First-principles data

BiCsH [No. 12]
functional: HSE06
atomic volume: 38.3 Å3/atom

Cu$_3$IrTa$_4$ [No. 47], +0.75% strain applied along the [010] axis
functional: SevenNet-0 (machine-learned potential)
atomic volume: 15.3 Å3/atom

Si [I4/mmm]
functional: HSE06
atomic volume: 14.2 Å3/atom
measured: Si (Fd-3m): volume 20.02 Å³/atom (diffraction)

AgSn [Pm-3m]
functional: PBEsol
atomic volume: 21.3 Å3/atom

NiPt$_2$PdGe$_2$ [No. 156], -1.5% strain applied along the [1-100] axis
functional: MACE-MPA-0 (machine-learned potential)
atomic volume: 15.2 Å3/atom

IrCs$_2$F$_5$ [No. 123]
functional: PET-OMat-S (machine-learned potential)
atomic volume: 23.2 Å3/atom

Au$_2$TlPO$_4$ [No. 121]
functional: PBEsol
atomic volume: 14.6 Å3/atom

Ag$_2$SbAlSe$_4$ [No. 40]
functional: PBEsol
atomic volume: 26.8 Å3/atom

AlB$_4$Sb$_3$As$_2$ [No. 160], +0.75% strain applied along the [11-20] axis
functional: MACE-MPA-0 (machine-learned potential)
remark: doubtful
atomic volume: 18.2 Å3/atom

PtSnO$_4$ [No. 65], under biaxial strain of +0.75% in the (100) plane
functional: PBEsol
atomic volume: 11.6 Å3/atom

BaSrAl4S4Se4 [C222]
functional: HSE06
atomic volume: 26.5 Å3/atom

SiSb$_4$Te$_7$ [No. 164]
functional: rev-vdW-DF2
atomic volume: 31.2 Å3/atom